Calculated properties

PET-OMat-S (machine-learned potential) run on CoPtGeSi (Pm, No. 6), P = 7.5 GPa finished: volume per atom = 14 A^3/atom
PBE+D3(BJ) run on MoTiSe4 (P-6m2) finished: volume per atom = 20 A^3/atom
rigid-ion Morse (force field) run on ordered Ti0.5Zr0.5O2 (R-3m, No. 166) finished: volume per atom = 11 A^3/atom
rigid-ion Morse (force field) run on SnTiSr2O6 (I4/m, No. 87), uniaxially strained by -1.6% along [100] (remark: doubtful: this method may have relaxed the cell to another structure than the given one) finished: volume per atom = 13 A^3/atom
PBE+U run on Ni2KCs2F9 (P6_3/mmc, No. 194) finished: volume per atom = 18 A^3/atom
DFT-PBEsol run on LaBa2SbO6 (R-3, No. 148) finished: volume per atom = 16 A^3/atom
MACE-MPA-0 (machine-learned potential) run on SnGe2 (C2/m), +2% biaxial strain in the (001) plane finished: volume per atom = 28 A^3/atom
DFT (LDA) run on AuO4I (I-42m, No. 121) (remark: doubtful: it relaxed to a cell whose proportions differ from the given one's by over 8%) finished: volume per atom = 15 A^3/atom
DFT-PBE run on ScBN2 (Pmmn) finished: volume per atom = 10 A^3/atom
DFT-PBE run on CdMnTe2 (I-42d) (remark: not the ground state) finished: volume per atom = 34 A^3/atom
DFT-PBEsol run on MgHfTi2 (Pmm2), at 8 GPa finished: volume per atom = 17 A^3/atom
DFT-PBE run on Ga4PAs3 (P3m1) finished: volume per atom = 23 A^3/atom
SevenNet-l3i5 (machine-learned potential) run on Al2LuLaO6 (P2_1/c, No. 14) finished: volume per atom = 13 A^3/atom
MACE-MPA-0 (machine-learned potential) run on ScSi2NbO8 (I-4m2, No. 119), (001) biaxial strain, ε = +1.2% finished: volume per atom = 11 A^3/atom
DFT-r2SCAN run on alpha-cristobalite SiO2, uniaxially strained by -1.2% along [100] finished: volume per atom = 14 A^3/atom [lab value: unstrained SiO2 (P41212): volume = 14.27 Å³/atom (296 K, diffraction)]
DFT-PBEsol run on HgPbSSe (Pmm2, No. 25) finished: volume per atom = 25 A^3/atom
PBE+D3 run on 3C-GaP finished: volume per atom = 21 A^3/atom [lab value: volume = 20.24 Å³/atom (diffraction)]
Stillinger-Weber (force field) run on HgCd3S2Se2 (Pmm2) finished: volume per atom = 26 A^3/atom
PET-OMAD-S (machine-learned potential) run on HgCd5S2Se4 (P3m1, No. 156), (0001) biaxial strain, ε = +0.8% finished: volume per atom = 27 A^3/atom
DFT-PBE run on ordered Cd0.8Hg0.2S0.4Te0.6 (Cm, No. 8), (100) biaxial strain, ε = -1% finished: volume per atom = 32 A^3/atom
MACE-MPA-0 (machine-learned potential) run on Y2MgO4 (I4/mmm, No. 139) finished: volume per atom = 12 A^3/atom
SevenNet-l3i5 (machine-learned potential) run on IrNi (Cmmm) finished: volume per atom = 13 A^3/atom
SevenNet-l3i5 (machine-learned potential) run on AuAgZn2 (Fm-3m), +0.8% biaxial strain in the (001) plane finished: volume per atom = 16 A^3/atom [lab value: unstrained AuAgZn2 (Fm-3m): volume = 15.60 Å³/atom (diffraction)]
PET-MAD-S 1.6 (machine-learned potential) run on Ga3ZrIr4 (Im-3m, No. 229) finished: volume per atom = 15 A^3/atom